DFT results

CaNiN (space group P42/mmc)
functional: SevenNet-0 (machine-learned potential)
volume per atom: 14.9 Å^3/atom
expt.: volume 14.98 Å³/atom (diffraction)

LaCoP (space group #109)
functional: r2SCAN meta-GGA
remark: doubtful: a missing or small moment may come from starting with too little spin, or none
volume per atom: 18.8 Å^3/atom

Ba2PtCu (space group R3m)
functional: optPBE-vdW
volume per atom: 36.8 Å^3/atom

Mo2NiGa (space group #216)
functional: r²SCAN-L
volume per atom: 14.3 Å^3/atom

ordered Mg0.25Hg0.5Zn0.25Te (space group #160)
functional: WC
volume per atom: 33.1 Å^3/atom

BaFe2O6 (space group #162)
functional: LAK
remark: not the ground state
volume per atom: 13.8 Å^3/atom

Mg2TeSe (space group P4/mmm), 1 + 1 superlattice
functional: PET-OMAD-S+D3(BJ) (machine-learned potential)
volume per atom: 22.1 Å^3/atom

ordered Hf1.5Ti0.5CN (space group #25)
functional: DFT (PBEsol)
volume per atom: 11.4 Å^3/atom